Calculated properties

monoclinic InZr2 in C2/m, No. 12 / HSE03 / theoretical electronic band gap: 0.0 eV
MgInBi in F-43m, (110) surface, 5.0 Å film / SG4 / theoretical electronic band gap: 0.0 eV
AgRu2Y4, (0001)-oriented slab, thickness t ≈ 8 Å (ordered-cell indices), Gd substitution at the outermost Y sites / DFT-PBEsol / theoretical electronic band gap: 0.0 eV
SiSn in Pnnm / LAK / theoretical electronic band gap: 1.0 eV
Sc2S3 in R-3c, (10-10) surface, 5.5 Å film / HISS / theoretical electronic band gap: 3.3 eV [measured: Sc2S3 (Fddd): optical gap = 2.53 eV (at an unstated temperature, by diffuse reflectance, on a powder)]
FrZnBi in P-6m2, (11-20) surface, 4.7 Å film / optPBE-vdW / theoretical electronic band gap: 0.7 eV
orthorhombic WSTe in Pmma, No. 51, isolated sheet, N = 2 layers / HSE12 / theoretical electronic band gap: 1.8 eV
monoclinic SnCl2 in C2/m, No. 12 / DFT-HSE06 / theoretical electronic band gap: 2.8 eV [measured: SnCl2 (Pnma): band gap = 3.9 eV]
monoclinic AuIrTi(100) in C2/m, No. 12, t_film = 17.4 Å / DFT-HSE06 / theoretical electronic band gap: 0.0 eV
Ir2Sc4Si, (0001)-oriented slab, around 15 Å in thickness, indices relative to the ordered structure's axes / DFT-HSE06 / theoretical electronic band gap: 0.0 eV
Mo3WO12 in Cm / vdW-DF-C09 / theoretical electronic band gap: 1.6 eV
monoclinic In5P3Sb2(100) in C2, No. 5, t_film = 19.4 Å / HISS+SOC / theoretical electronic band gap: 1.5 eV